DFT results

Formula	Space group	Theory	Remark	Highest zone-center phonon frequency [cm⁻¹]	expt.
hieratite (potassium silicofluoride)	-	r²SCAN	without LO-TO splitting	733	highest zone-centre phonon = 722 cm⁻¹ (cubic, powder, infrared and INS)
antimony telluroiodide (SbTeI)	C2/m	r²SCAN+rVV10	without LO-TO splitting	178	-